{"formula": "Cs2Rb4OTe2", "sg": "C2/m", "xc": "r2SCANh", "calculated band gap [eV]": 2.49}
{"formula": "orthorhombic Ti₆Nb₂VZn₃", "sg": "Cmmm, #65", "case": "ε_biax = +2.4% in the (001) plane", "xc": "HISS", "calculated band gap [eV]": 0.00}
{"formula": "tetragonal FrIn₂Cl₃", "sg": "I4/mmm, #139", "xc": "DD-PBE0", "calculated band gap [eV]": 4.05}
{"formula": "MgZn4S4Se", "sg": "R3m", "case": "+2% biaxial strain in the (0001) plane", "xc": "LC-ωPBE", "calculated band gap [eV]": 7.55}
{"formula": "cubic TiPtCuIn", "sg": "F4̄3m, #216", "case": "constrained to the TiNiCuIn lattice", "xc": "DFT (r2SCAN)", "calculated band gap [eV]": 0.00}
{"formula": "trigonal NaSrAlF₆", "sg": "P312, #149", "xc": "DFT (r2SCAN)", "remark": "doubtful: two programs disagree under PBEsol", "calculated band gap [eV]": 7.81}
{"formula": "tetragonal ScBiSe", "sg": "P4/nmm, #129", "xc": "DFT-PBEsol", "calculated band gap [eV]": 0.00}
{"formula": "chalcopyrite MgSiAs₂", "xc": "hybrid DFT (HSE06)", "calculated band gap [eV]": 1.84, "measured": "band gap = 1.83 eV"}